Q: What does PET-OMat-S (machine-learned potential) give for VWN2 in #44 (remark: without LO-TO splitting)?
A: The highest zone-center phonon is 655 cm-1.

Task: estimate the GGA-PBEsol result for CsAu3S2 in #164.
Answer: lowest optical phonon at the zone centre (negative if imaginary) 41.33 cm⁻¹

In the lab, unstrained Ba (Im-3m) shows a resistivity of 34 μΩ cm (298 K) and a resistivity of 34.3 μΩ cm (300 K, 99.5% purity).
Q: What does r²SCAN give for bcc Ba (+2.4% strain along [111], no Poisson relaxation)?
A: The resistivity from phonons at 300 K (in the basal plane) is 26.21 μΩ cm, the resistivity from phonons at 300 K (along c) is 23.64 μΩ cm, the electron-phonon coupling constant λ is 0.212 and the electrons' mean free path at 300 K is 14.52 nm.

Q: What does HSE06@PBE give for cubic antiperovskite Sr3NAs?
A: The calculated band gap is 1.44 eV.

Task: estimate the SCAN result for LaYO3 in #167.
Answer: calculated band gap 4.94 eV

As measured, Cs2AgBiBr6 (Fm-3m) has a Young's modulus of 22.6 GPa, a C11 of 40.2 GPa (single crystal, 293 K, Brillouin light scattering), a C12 of 19.4 GPa (single crystal, 293 K, Brillouin light scattering) and a C44 of 10.1 GPa (single crystal, 293 K, Brillouin light scattering).
Q: What does GGA-PBEsol give for cubic Cs2AgBiBr6?
A: The shear modulus (Hill average) is 9.59 GPa, the Young's modulus (Hill average) is 25.72 GPa, the elastic constant C11 is 46.04 GPa, the elastic constant C12 is 17.28 GPa and the elastic constant C44 is 7.28 GPa.

Q: What does MEAM (force field) give for L12 TiPd3 in Pm-3m (+1.6% uniaxial strain along [001], other dimensions held)?
A: The energy relative to the unstrained cell is 2.489 meV/atom and the uniaxial stress, positive in tension is 3.293 GPa.

Task: estimate the DFT-LDA result for Ir2CuAl in #123.
Answer: elastic constant C13 223.1 GPa, elastic constant C33 374.2 GPa, elastic constant C44 160.9 GPa, Poisson's ratio (Hill average) 0.320, longitudinal speed of sound in a polycrystal 5.234 km/s and transverse speed of sound in a polycrystal 2.691 km/s

Task: estimate the rev-vdW-DF2 result for ZrRuNb2N4 in P-6m2 (on the lattice of ZrTaNb2N4).
Answer: calculated band gap 0.00 eV

Q: What does GGA-PBE give for ZrHfC in #160?
A: The volume is 16.9 Å³/atom.

Experimentally, unstrained InGaO3 (β-Ga2O3 type, C2/m) has a band gap of 3.3 eV (approximate).
Task: estimate the DFT-LDA result for hexagonal InGaO3 in #194 (-0.8% [0001] uniaxial strain).
Answer: calculated smallest direct gap 1.740 eV

Task: estimate the LAK result for alpha-Ge (ε_biax = +1.5% in the (001) plane).
Answer: energy relative to the unstrained cell 4.291 meV/atom and mean in-plane stress, positive in tension 1.817 GPa

Task: estimate the PET-MAD-S 1.6 (machine-learned potential) result for Nb2TaCN2 in #156.
Answer: shear modulus (Hill average) 185.0 GPa, Young's modulus (Hill average) 449.7 GPa, elastic constant C11 504.9 GPa, elastic constant C12 133.6 GPa, elastic constant C13 111.0 GPa and elastic constant C33 662.3 GPa

Task: estimate the WC result for RbInTe2 in I4/mcm.
Answer: calculated smallest direct gap 1.290 eV

Task: estimate the r²SCAN result for PdAuGaSb in #156.
Answer: lowest optical phonon at the zone centre (negative if imaginary) 61.28 cm⁻¹

Task: estimate the GGA-PBEsol result for ordered Ga0.5Al0.5P in #156 (-2% [0001] uniaxial strain).
Answer: elastic constant C33 185.7 GPa, elastic constant C44 38.79 GPa, energy relative to the unstrained cell 4.258 meV/atom, uniaxial stress, positive in tension -3.344 GPa, Poisson's ratio (Hill average) 0.277 and longitudinal speed of sound in a polycrystal 6.831 km/s